{"formula": "InGa7Se7S", "sg": "P3m1, no. 156", "xc": "HSE06@PBE", "calculated VBM–CBM gap [eV]": 1.6}
{"formula": "LaCu2Sn2 intermetallic", "sg": "P4/nmm, no. 129", "case": "+4.5% uniaxial strain along [001], other dimensions held", "xc": "DFT-r2SCAN", "calculated VBM–CBM gap [eV]": 0.0}
{"formula": "Al3GaO6 (aluminum gallium oxide)", "sg": "Cm, no. 8", "xc": "DFT-PBE", "calculated VBM–CBM gap [eV]": 3.7, "experiment": "Al3GaO6 (alloy, R-3c): band gap = 7.88 eV (film, XPS energy-loss onset)"}
{"formula": "InAlN2 (indium aluminum nitride)", "sg": "P3m1, no. 156", "case": "-1.5% uniaxial strain along [0001]", "xc": "PBE0@PBE", "calculated VBM–CBM gap [eV]": 2.5, "experiment": "Al0.5In0.5N (alloy, wurtzite, P63mc): optical gap = 2.56 eV (film, sputtered on sapphire, degenerate n-type 10^20-10^21 cm-3, Burstein-Moss shifted)"}
{"formula": "Hf4ZrNbN6 (hafnium zirconium niobium nitride)", "sg": "P3m1, no. 156", "case": "-3% biaxial strain in the (0001) plane", "xc": "SCAN", "calculated VBM–CBM gap [eV]": 0.0}
{"formula": "Ru2Co", "sg": "C2/c", "xc": "DFT-PBE", "calculated VBM–CBM gap [eV]": 0.0}
{"formula": "ZrSi3O8", "sg": "P3m1, no. 156", "xc": "HSE06@PBE", "calculated VBM–CBM gap [eV]": 6.2}
{"formula": "LaSb5O12", "sg": "R-3m", "xc": "SCAN", "calculated VBM–CBM gap [eV]": 3.6}